Computed values

According to HISS, Fe₃MoSi₂ in P4/mmm (uniaxial strain ε = +1.6% along [001]) (remark: without LO-TO splitting) has a top zone-centre optical mode of 484 cm-1.
At the r2SCAN level, Hf4RhZn in P4/mmm (+1% biaxial strain in the (001) plane) (remark: without LO-TO splitting) shows a top zone-centre optical mode of 175 cm-1.
In experiments on CrSi2 (P6222), the highest zone-centre phonon is 456 cm⁻¹ (the highest Raman-active mode, at 295 K, by Raman spectroscopy, on a single crystal). According to GAM, CrSi₂ in Fddd ((001) plane strained biaxially by +2%) (remark: without LO-TO splitting) has a top zone-centre optical mode of 569 cm-1.
At the r2SCAN level, Sc2HfN in Immm (+1.2% biaxial strain in the (001) plane) (remark: without LO-TO splitting) shows a top zone-centre optical mode of 496 cm-1.
At the HSE06 level, Al₃Ca₄LiN₆ in Im3̄m (remark: without LO-TO splitting) shows a top zone-centre optical mode of 1145 cm-1.
According to PBEsol, PbSi₇ in Cmm2 (remark: without LO-TO splitting) has a top zone-centre optical mode of 502 cm-1.
In the lab, unstrained TiSrO3 (cubic perovskite, Pm-3m) shows a highest zone-centre phonon of 546.1 cm⁻¹ (single crystal, 300 K, FTIR reflectivity). At the PBEsol level, tetragonal TiSrO₃ in I4/mcm (+2% [100] uniaxial strain, lateral dimensions fixed) (remark: without LO-TO splitting) shows a top zone-centre optical mode of 801 cm-1.
At the PBEsol level, YSc3Al4Ge4 in Cm (remark: without LO-TO splitting) shows a top zone-centre optical mode of 352 cm-1.
At the HSE06 level, MoS3 in Imma (+1% biaxial strain in the (001) plane) (remark: without LO-TO splitting) shows a top zone-centre optical mode of 469 cm-1.
According to r2SCAN, GaIrMg in I4mm ((001) plane strained biaxially by +2%) (remark: without LO-TO splitting) has a top zone-centre optical mode of 327 cm-1.
According to PBEsol, In2AlGaSe4 in I-42m (on the lattice of In2AlGaTe4) (remark: without LO-TO splitting) has a top zone-centre optical mode of 335 cm-1.
According to PBEsol, MgZnO2 in R3m (remark: without LO-TO splitting) has a top zone-centre optical mode of 542 cm-1.